{"formula": "Ti2NbSi2", "sg": "P4/mbm, #127", "xc": "r2SCAN", "shear modulus of elasticity [GPa]": 110, "E [GPa]": 270}
{"formula": "Th2In", "sg": "I4/mcm", "xc": "Ziman's formula (on r2SCAN's electron-phonon coupling, with PBEsol's spin-orbit correction)", "relative increase in electron-phonon resistivity with temperature at room temperature in r²SCAN (spin-orbit correction included, if any) [% per K]": 0.340}
{"formula": "YO", "sg": "Fm-3m", "xc": "anisotropic Eliashberg theory in PBEsol", "Tc (aniso. Eliashberg) [K]": 13.9}
{"formula": "Y2Ni2Sn", "sg": "Immm", "xc": "PBEsol", "D_calc [g/cm³]": 7.13, "energy relative to competing phases [meV atom⁻¹]": 9, "Fermi-level density of states [per eV per atom]": 0.72}
{"formula": "ZrGeO4", "sg": "I4_1/a, #88", "xc": "a calculation of effective masses (r2SCAN on HSE06's structure, without spin-orbit coupling)", "electron DOS mass [m_e]": 3.81, "hole DOS mass [m_e]": 9.48, "average effective mass of holes [m_e]": 3.37, "smallest vertical gap to the next band up among states near the conduction band edge [eV]": 0.36, "smallest principal value of the conduction-band effective mass tensor [m_e]": 0.91, "maximum directional electron effective mass [m_e]": 3.63}
{"formula": "Nd3SbO3", "sg": "C2/m, #12", "xc": "r2SCAN+rVV10", "D_calc [g/cm³]": 6.89, "energy relative to competing phases [meV atom⁻¹]": 21}
{"formula": "Ga2Te3", "sg": "Cc, #9", "xc": "r2SCAN, harmonic", "maximum phonon frequency (r2SCAN) [cm⁻¹]": 240, "lowest wavenumber of the cell-doubling phonons calculated with r2SCAN (negative if imaginary) [cm⁻¹]": 32, "upper bound over lower bound of the lowest forbidden phonon frequency range (DFT-r2SCAN, 1 if there is none)": 1.1, "r2SCAN harmonic volumetric specific heat at 298 K [MJ/(m³·K)]": 1.243}
{"formula": "CdZn3O4", "sg": "P3m1", "xc": "HSE06 with spin-orbit coupling where it matters, at 300 K", "density of states effective mass of holes calculated with the HSE06 hybrid functional [m_e]": 4.07}
{"formula": "W3Si4 (110) surface", "sg": "I4/mmm, #139", "xc": "r2SCAN", "work function Φ [eV]": 4.42}
{"formula": "LaCoNi4 (221) surface", "sg": "Cmmm, #65", "xc": "r2SCAN", "work function Φ [eV]": 3.66}
{"formula": "RbCu3Se2", "sg": "C2/m, #12", "xc": "HSE06", "average volume per atom [Å^3/atom]": 21.2}
{"formula": "Gd3CuO6", "sg": "P-1, #2", "xc": "r2SCAN+U, quasi-harmonic to first order", "αV/3 (300 K, r2SCAN+U) [ppm/K]": 7.6, "mean linear thermal expansion coefficient from 300 to 1000 K calculated with r2SCAN+U [ppm/K]": 8.8, "Grüneisen γ (r²SCAN+U, 300 K)": 1.22, "(∂p/∂T)_V (300 K, r2SCAN+U) [MPa/K]": 3.03}
{"formula": "Zr5Al3", "sg": "I4/mcm", "xc": "r2SCAN", "remark": "the magnetic order is undecided", "maximum atomic magnetic moment μ_max [μB]": 0.37, "volume magnetization μ0M [T]": 0.18, "abs(P(EF)) [%]": 32, "energy of the lowest non-ferromagnetic order relative to the ferromagnetic state [meV per magnetic atom]": 0.0}
{"formula": "SrAg6Si2", "sg": "P4/mmm, #123", "xc": "r2SCAN", "net spin moment [μ_B/atom]": 0.00}
{"formula": "PbCr2SeO8", "sg": "Cmmm, #65", "xc": "r2SCAN+U", "remark": "without scattering by spins", "lattice thermal conductivity along the a axis at room temperature from the Boltzmann transport equation with r2SCAN+U [W/mK]": 14.77, "b-axis κL at room temperature from the phonon BTE with r2SCAN+U [W/mK]": 11.79, "lattice thermal conductivity along the c axis at room temperature (BTE, r2SCAN+U) [W/mK]": 17.82, "phonon thermal conductivity κph in the direction where it is highest, from the Boltzmann equation with r2SCAN+U at room temperature [W/mK]": 17.82, "directionally averaged isotopically pure lattice thermal conductivity κ_lat at room temperature from the Boltzmann transport equation with r²SCAN+U [W/mK]": 14.90}
{"formula": "Co5Si2B", "sg": "I4/mcm, #140", "xc": "r2SCAN", "formation energy per atom [eV/atom]": -0.29}
{"formula": "ordered Mg0.25Hg0.25Zn0.5O", "sg": "I-42m, #121", "case": "temperature: 300", "xc": "HSE06", "lattice thermal conductivity along the c axis at room temperature (BTE, HSE06) [W/mK]": 4.66}
{"formula": "Sc3AuO (010) surface", "sg": "Imma, #74", "xc": "r2SCAN", "surface energy γ [J m-2]": 1.61}
{"formula": "Sc2N", "sg": "R-3m, #166", "xc": "r2SCAN+rVV10", "shear modulus of elasticity [GPa]": 55.9, "E [GPa]": 143}
{"formula": "ordered HgTe0.25Se0.75", "sg": "R3m, #160", "xc": "r2SCAN+rVV10", "shear modulus of elasticity [GPa]": 12, "E [GPa]": 34}
{"formula": "wurtzite CdSe", "measured": "band gap = 1.74 eV (hexagonal)", "xc": "DD-RSH-CAM with spin-orbit coupling", "computed E_gap [eV]": 1.92}
{"formula": "Sr4SnN4 (-113) surface", "sg": "P-1, #2", "xc": "r2SCAN", "VBM depth below vacuum [eV]": 2.58}
{"formula": "Bi6ZrO12", "sg": "R-3, #148", "xc": "r2SCAN", "remark": "the magnetic order is undecided", "net spin moment [μ_B/atom]": 0.10}
{"formula": "Ba3GaSbO7", "sg": "I4mm, #107", "xc": "HSE06 with spin-orbit coupling", "spin splitting at the bottom of the conduction band with the HSE06 hybrid functional [meV]": 0.000, "HSE06+SOC band gap [eV]": 2.89, "valence-band-edge spin splitting calculated with HSE06 [meV]": 0.000, "HSE06 Rashba coefficient αR at the VBM [eV Å]": 0.00, "αR (CBM, HSE06) [eV Å]": 0.0333, "HSE06+SOC band gap indirectness (E_dir − Eg) [eV]": 0.34}
{"formula": "AlSiCN", "sg": "Pmn21", "xc": "r2SCAN", "average volume per atom [Å^3/atom]": 10.4}
{"formula": "YPt8P2", "sg": "C2/m", "xc": "r2SCAN", "logarithmic average phonon frequency ω_log in r2SCAN [meV]": 9.7, "λL (clean limit, r2SCAN) [nm]": 65, "clean-limit coherence length (r2SCAN) [nm]": 1130, "electron–phonon coupling constant times mean square phonon energy in r2SCAN [meV²]": 99}
{"formula": "CdSiAsP", "sg": "Cc, #9", "case": "temperature: 300", "xc": "r2SCAN", "phonon thermal conductivity along the c axis at room temperature from r2SCAN Boltzmann transport calculations [W/mK]": 10.30}
{"formula": "Nb4NiSi", "sg": "P4/mcc, #124", "xc": "r2SCAN", "D_calc [g/cm³]": 7.95, "energy relative to competing phases [meV atom⁻¹]": 50, "cohesive energy per atom [eV/atom]": 6.22, "Fermi-level density of states [per eV per atom]": 0.85}
{"formula": "CaNi2Ge2", "sg": "I4/mmm, #139", "xc": "PBEsol", "compression modulus [GPa]": 100}
{"formula": "ordered Mg0.5Hg0.25Cd0.25Se", "sg": "I-42m, #121", "case": "temperature: 300, grain: 50, mass of: Cd, mass: 65.4", "xc": "Boltzmann equation in r2SCAN+rVV10, with Cd's mass set to 65.4", "mean phonon thermal conductivity κph for 50 nm grains at room temperature from the Boltzmann transport equation with r2SCAN force constants and an altered mass for one atomic species [W/mK]": 1.10}
{"formula": "TmPtGe2", "sg": "Immm", "xc": "r2SCAN", "compression modulus [GPa]": 127}
{"formula": "SmV2O6(IO3)", "sg": "Pbcm, #57", "measured": "volume = 13.73 Å³/atom (100 K, diffraction)", "xc": "r2SCAN", "average volume per atom [Å^3/atom]": 13.8}